DFT results

Calculations on CaMnSi2O6 (R-3) with PBEsol yield a volume of 12 Å^3/atom. Experimentally, CaMnSi2O6 (C2/c) has a volume of 11.65 Å³/atom (diffraction).

Calculations on RuPd5 (P-62m) (-1.5% uniaxial strain along [11-20]) with r2SCAN yield a mean strain normal to the load axis of 0.544 %.

Calculations on Nb3Ta (Fm-3m) with r2SCAN (remark: doubtful: two programs disagree under PBEsol) yield a λ_e-ph of 1.353.

With MS0, we obtain for CdTiTeO6 (P312) (remark: doubtful) a directionally averaged hole effective mass (harmonic mean) of 1.687 m₀.